* monoclinic BiS3Sb in No. 8, 2D sheet, 2 ML: PBE+D3(BJ) E_vac − E_VBM 5.74 eV
* germanium (Ge), (110) surface plane, d_slab = 8.0 Å, hydrogen termination: GGA-PBEsol E_vac − E_VBM 4.42 eV
* Ca3CdO4 in P4/mmm, (110) surface, 4.8 Å film: GGA-PBEsol E_vac − E_VBM 4.13 eV
* trigonal AsIn3PSb in No. 156, (11-20) surface plane, film thickness 8.7 Å: HSE E_vac − E_VBM 5.24 eV
* β-gallium monoselenide, 2D sheet, 2 ML: HSE06@PBE E_vac − E_VBM 5.89 eV [measured: GaSe (P-6m2): ionisation energy = 5.4 eV (ultraviolet photoemission in ultrahigh vacuum)]
* chalcopyrite As2MgSn, (110) surface plane, film thickness 8.6 Å: LDA E_vac − E_VBM 5.28 eV
* Si2GeSn in R3m, (11-20) surface, 6.2 Å film, hydrogen-capped: LDA E_vac − E_VBM 4.83 eV
* LuTaO4 in Pc, (010) surface, 15.1 Å film: HSE E_vac − E_VBM 8.43 eV
* rhombohedral Al2As2Ga3Sb3 in No. 160, (11-20) surface plane, film thickness 4.3 Å: GGA-PBE E_vac − E_VBM 5.08 eV
* tetragonal tin(II) oxide, 2D sheet, 2 ML: PBE+D3(BJ) E_vac − E_VBM 4.52 eV [measured: SnO (P4/nmm): ionisation energy = 4.65 eV (film, p-type, measured in air, photoelectron spectroscopy in air)]
* rhombohedral dibismuth tritelluride (Bi2Te3) in No. 166, 2D sheet, 3 ML: PBE+D3(BJ) E_vac − E_VBM 4.89 eV [measured: Bi2Te3 (R-3m): ionisation energy = 5.3 eV (photoemission threshold)]
* SnSSe in P3m1, sheet, 3 layers: PBE0@PBE (remark: doubtful) E_vac − E_VBM 7.13 eV